Simulation summary

Li₂As (lithium arsenide) in No. 190 by r2SCAN => ρ 3.15 g/cm3, ΔE vs. competing phases -1 meV per atom, crystal binding energy relative to isolated atoms 2.75 eV atom⁻¹, electronic density of states at the Fermi level N(EF) 0.17 per eV per atom
LaScS₃ (lanthanum scandium sulfide) in No. 62 by r2SCAN => volume 22.9 Å³ per atom
AlGe2Se in P-3m1 by r2SCAN+rVV10 => enthalpy of formation -0.42 eV atom⁻¹
NaMgN (sodium magnesium nitride) in No. 62 by r2SCAN => magnetization M 0.00 μ_B/atom
PN₂H in No. 146, wavelength: 532 by at 532 nm, r2SCAN carried to HSE06's gap by Miller's rule => largest effective NLO coefficient among phase-matching directions at 532 nm 0.00 pm/V, NLO FOM d²/n³ (phase-matched, 532 nm) 0.00 pm²/V², d_powder(532 nm) 3.83 pm/V, maximum SHG coefficient d for all-parallel polarizations at 532 nm 5.20 pm/V
Na₅AgTe₃ (sodium silver telluride) in No. 156, element: Ag by PBEsol, harmonic => minimum PBEsol ω_opt at Γ (< 0 if imaginary) 32 cm⁻¹, highest zone-centre vibrational frequency in PBEsol neglecting LO–TO splitting 203 cm⁻¹, lowest phonon frequency at cell-doubling q-points (PBEsol, negative if imaginary) 20 cm⁻¹, largest imaginary phonon frequency from PBEsol (shown as negative, 0 if none) 0 cm⁻¹, maximum lattice vibrational frequency at the PBEsol level 206 cm⁻¹, PBEsol mean phonon frequency ⟨ω⟩ 114 cm⁻¹
KCa₃N (potassium calcium nitride) in No. 194 by r2SCAN+rVV10 => enthalpy of formation -0.39 eV atom⁻¹
As₂Te₃ in No. 164 by rev-vdW-DF2 => magnetization M 0.00 μ_B/atom
α-WO₃ in No. 129 by r2SCAN => enthalpy of formation -2.31 eV atom⁻¹; vs observed: WO3 (P21/c): formation enthalpy = -842.9 kJ/mol, or -2.184 eV/atom
SmZr2F11 in Ibam by r2SCAN => ρ 4.29 g/cm3, ΔE vs. competing phases 10 meV per atom
LiVO₃ (lithium vanadium oxide) in No. 161 by HSE06, on the structure from r2SCAN, of the electrons alone, at long wavelengths => HSE06 birefringence 0.290, HSE06 refractive index 2.240
Rh₃Ge₄ (rhodium germanide) in No. 88 by LDA => enthalpy of formation -0.50 eV atom⁻¹
Sm₄O₄S₃ in No. 38 by HSE06 (remark: 4f levels left out) => calculated energy band gap 3.19 eV
Lu2NCl2 in P-3m1 by r2SCAN+rVV10 => lowest plasma energy ħω_p over all polarisations 0.57 eV, α_sol (flat surface) 61 %, −ε′/ε″ (633 nm) 0.00, R(633 nm) 28 %
Li2Bi2SiTe5 in P1 by r2SCAN+D4 => volume 29.3 Å³ per atom
Rh2Te in Fm-3m by r2SCAN => enthalpy of formation -0.22 eV atom⁻¹
Rb₂PdC₂ (rubidium palladium carbide) in No. 164 by r2SCAN (remark: with a line 84% as strong at 100 cm⁻¹) => wavenumber of the most intense infrared absorption band 307 cm⁻¹
KCu₂S₂ (potassium copper sulfide) in No. 164 by r2SCAN+rVV10, for the best-conducting or the mean polarisation => lowest plasmon energy for the electric field along the most conductive direction or averaged over directions 1.77 eV
AcAlSi₂ (actinium aluminum silicide) in No. 164 by PBEsol => electrical resistivity of a square nanowire 8 nm wide at 300 K 33.4 μΩ-cm
WBeB in P-6m2 by r2SCAN => volume 9.2 Å³ per atom
Be₂K₂TeS₄ in No. 12 by r2SCAN => enthalpy of formation -1.02 eV atom⁻¹
Cu₂TeS₃ in No. 9 by DD-r2SCANH with spin-orbit coupling => calculated energy band gap 1.25 eV
W₃Nb₂C₃N₂ in No. 38 by r2SCAN => magnetization M 0.00 μ_B/atom
KGaGe (potassium gallium germanide) in No. 194 by r2SCAN => volume 27.9 Å³ per atom
LuAlC (lutetium aluminum carbide) in No. 63 by r2SCAN+rVV10, from the Fermi surface => average plasma frequency ωp 2.89 eV
KCdSb (potassium cadmium antimonide) in No. 129 by HSE06 => calculated Eg (direct) 0.34 eV
Rh₂ZnH₂ (rhodium zinc hydride) in No. 44 by PBEsol => volume 9.0 Å³ per atom
Li₄Na₂Br₃Cl₃ in No. 156 by r2SCAN => maximum electromechanical coupling coefficient k_t² 5.5 %, maximum longitudinal piezoelectric coefficient d33 16.1 pC/N, piezoelectric coefficient e33 along the direction of its maximum 0.30 C/m2, highest e31,f of a substrate-clamped film 0.33 C/m2, highest longitudinal piezoelectric g constant 303.5 mV m/N, maximum piezoelectric energy-harvesting FOM (e31,f)²/(ε_0ε_r) 2.1 GPa
LiGeSbTe3 in R3m by r2SCAN+rVV10 => enthalpy of formation -0.31 eV atom⁻¹
ZnMnBa₂Sb₂F₂ in No. 115 by r2SCAN => magnetization M 0.00 μ_B/atom
HfTa₃N₆ (hafnium tantalum nitride) in No. 12, wavelength: 633, thickness: 10 by PBE, from the optical spectrum => ħω_p (Drude) 3.03 eV
Mg2V3CN4 in R-3m by r2SCAN => volume 9.1 Å³ per atom